First-principles data

Within PET-OMAD-S (machine-learned potential), cubic perovskite SrHfO3 is found to have a Hill-averaged shear modulus GH of 99.21 GPa, a polycrystalline Young's modulus (Hill) of 248.8 GPa, an elastic stiffness coefficient c11 of 355.1 GPa, an elastic stiffness coefficient c12 of 74.98 GPa, an elastic stiffness coefficient c44 of 78.53 GPa and a Poisson's ratio (Voigt–Reuss–Hill average) of 0.254. In experiments on SrHfO3 (orthorhombic perovskite, Pnma), the shear modulus is 87.9 GPa (ceramic, 298 K, 91% dense, ultrasonic pulse-echo) and the Young's modulus is 220 GPa (ceramic, 298 K, 91% dense, ultrasonic pulse-echo).
TiTaW2 (P4/mmm, tetragonal) was studied in SevenNet-0 (machine-learned potential), where its Hill-averaged shear modulus GH equals 36.75 GPa, its polycrystalline Young's modulus (Hill) equals 104.2 GPa, its elastic stiffness coefficient c11 equals 263.2 GPa, its elastic stiffness coefficient c12 equals 181.7 GPa, its elastic stiffness coefficient c13 equals 182.5 GPa and its elastic stiffness coefficient c33 equals 267.8 GPa.
Hg7ZnSe3Te5 (R3m, rhombohedral) was studied in PET-OMAD-S (machine-learned potential), where its Hill-averaged shear modulus GH equals 12.88 GPa, its polycrystalline Young's modulus (Hill) equals 35.23 GPa, its elastic stiffness coefficient c11 equals 65.95 GPa, its elastic stiffness coefficient c12 equals 35.13 GPa, its elastic stiffness coefficient c13 equals 31.03 GPa and its elastic stiffness coefficient c33 equals 73.13 GPa.
fluorite-type PtSn2 was studied in PET-MAD-S 1.6 (machine-learned potential), where its Hill-averaged shear modulus GH equals 22.62 GPa, its polycrystalline Young's modulus (Hill) equals 61.87 GPa, its elastic stiffness coefficient c11 equals 122.4 GPa, its elastic stiffness coefficient c12 equals 55.48 GPa, its elastic stiffness coefficient c44 equals 17.33 GPa and its Poisson's ratio (Voigt–Reuss–Hill average) equals 0.367.
AgTlS (Pnma, orthorhombic) was studied in MACE-MPA-0 (machine-learned potential), where its Hill-averaged shear modulus GH equals 8.62 GPa, its polycrystalline Young's modulus (Hill) equals 23.41 GPa, its Poisson's ratio (Voigt–Reuss–Hill average) equals 0.358, its polycrystalline longitudinal sound velocity equals 2.297 km s⁻¹, its aggregate shear-wave velocity VS equals 1.079 km s⁻¹ and its Debye characteristic temperature from elastic data equals 122.5 K.
Within EAM (force field), Fe2PtNi (Pmmm, orthorhombic) is found to have a Hill-averaged shear modulus GH of 42.87 GPa, a polycrystalline Young's modulus (Hill) of 118.5 GPa, a Poisson's ratio (Voigt–Reuss–Hill average) of 0.382, a polycrystalline longitudinal sound velocity of 4.179 km s⁻¹, an aggregate shear-wave velocity VS of 1.828 km s⁻¹ and a Debye characteristic temperature from elastic data of 269.7 K.
CoNiSi (F-43m, cubic) was studied in PET-OMat-S (machine-learned potential), where its Hill-averaged shear modulus GH equals 19.53 GPa, its polycrystalline Young's modulus (Hill) equals 56.32 GPa, its elastic stiffness coefficient c11 equals 180.6 GPa, its elastic stiffness coefficient c12 equals 151.1 GPa, its elastic stiffness coefficient c44 equals 23.55 GPa and its Poisson's ratio (Voigt–Reuss–Hill average) equals 0.442.
ScCu2GaO4 (C2/m) was studied in SevenNet-0+D3(BJ) (machine-learned potential), where its Hill-averaged shear modulus GH equals 41.38 GPa, its polycrystalline Young's modulus (Hill) equals 113.0 GPa, its Poisson's ratio (Voigt–Reuss–Hill average) equals 0.366, its polycrystalline longitudinal sound velocity equals 6.069 km s⁻¹, its aggregate shear-wave velocity VS equals 2.794 km s⁻¹ and its Debye characteristic temperature from elastic data equals 409.7 K.
HfO2 (P42/nmc, tetragonal) was studied in PET-OMAD-S+D3(BJ) (machine-learned potential), where its Hill-averaged shear modulus GH equals 87.18 GPa, its polycrystalline Young's modulus (Hill) equals 227.9 GPa, its elastic stiffness coefficient c11 equals 396.1 GPa, its elastic stiffness coefficient c12 equals 226.9 GPa, its elastic stiffness coefficient c13 equals 64.44 GPa and its elastic stiffness coefficient c33 equals 321.3 GPa. Experiment gives HfO2 (P21/c) a shear modulus of 109.2 GPa (powder, sonic resonance at room temperature). Experiment gives HfO2 (monoclinic, P21/c) a Young's modulus of 240 GPa (298 K).
Within PET-OMAD-S (machine-learned potential), SnSi2Ge3 (Cc, monoclinic) is found to have a Hill-averaged shear modulus GH of 34.80 GPa, a polycrystalline Young's modulus (Hill) of 88.78 GPa, a maximum zone-centre phonon frequency ω_max of the modelled cell of 387.2 1/cm and a configurational energy (Imm2 ordering taken as zero) of -2.353 meV atom⁻¹.
HfTiNb2Si8 (Imm2, orthorhombic) was studied in MACE-MPA-0 (machine-learned potential), where its Hill-averaged shear modulus GH equals 94.94 GPa, its polycrystalline Young's modulus (Hill) equals 239.5 GPa, its Poisson's ratio (Voigt–Reuss–Hill average) equals 0.262, its polycrystalline longitudinal sound velocity equals 7.102 km s⁻¹, its aggregate shear-wave velocity VS equals 4.036 km s⁻¹ and its Debye characteristic temperature from elastic data equals 540.2 K.
Within PET-MAD-S 1.6 (machine-learned potential), PtGe4 (Ccce, orthorhombic) is found to have a Hill-averaged shear modulus GH of 43.53 GPa, a polycrystalline Young's modulus (Hill) of 112.8 GPa, a Poisson's ratio (Voigt–Reuss–Hill average) of 0.296, a polycrystalline longitudinal sound velocity of 4.075 km s⁻¹, an aggregate shear-wave velocity VS of 2.194 km s⁻¹ and a Debye characteristic temperature from elastic data of 279.1 K.
Within Stillinger-Weber (force field), ordered Hg0.5Zn0.5S (P3m1, trigonal) is found to have a Hill-averaged shear modulus GH of 28.11 GPa, a polycrystalline Young's modulus (Hill) of 76.12 GPa, an elastic stiffness coefficient c11 of 130.3 GPa, an elastic stiffness coefficient c12 of 67.39 GPa, an elastic stiffness coefficient c13 of 63.98 GPa and an elastic stiffness coefficient c33 of 130.2 GPa.
YAlO3 (R32, rhombohedral) was studied in MACE-MPA-0 (machine-learned potential), where its Hill-averaged shear modulus GH equals 51.21 GPa, its polycrystalline Young's modulus (Hill) equals 139.9 GPa, its elastic stiffness coefficient c11 equals 241.0 GPa, its elastic stiffness coefficient c12 equals 179.5 GPa, its elastic stiffness coefficient c13 equals 115.2 GPa and its elastic stiffness coefficient c33 equals 263.9 GPa.
Within MACE-MPA-0 (machine-learned potential), Li3Hg (Pm-3m, cubic) is found to have a Hill-averaged shear modulus GH of 13.33 GPa, a polycrystalline Young's modulus (Hill) of 34.41 GPa, an elastic stiffness coefficient c11 of 35.34 GPa, an elastic stiffness coefficient c12 of 23.35 GPa, an elastic stiffness coefficient c44 of 22.58 GPa and a Poisson's ratio (Voigt–Reuss–Hill average) of 0.290.
cadmoselite (CdSe) was studied in PET-OMAD-S (machine-learned potential), where its Hill-averaged shear modulus GH equals 14.21 GPa, its polycrystalline Young's modulus (Hill) equals 39.02 GPa, its elastic stiffness coefficient c11 equals 70.70 GPa, its elastic stiffness coefficient c12 equals 44.68 GPa, its elastic stiffness coefficient c13 equals 37.22 GPa and its elastic stiffness coefficient c33 equals 82.03 GPa. Experiment gives CdSe (P63mc) a shear modulus of 15.3 GPa, a Young's modulus of 50 GPa, a C11 of 70.46 GPa (hexagonal, single crystal, 298 K), a C12 of 45.16 GPa (hexagonal, single crystal, 298 K), a C13 of 38.9 GPa and a C33 of 84.5 GPa (wurtzite).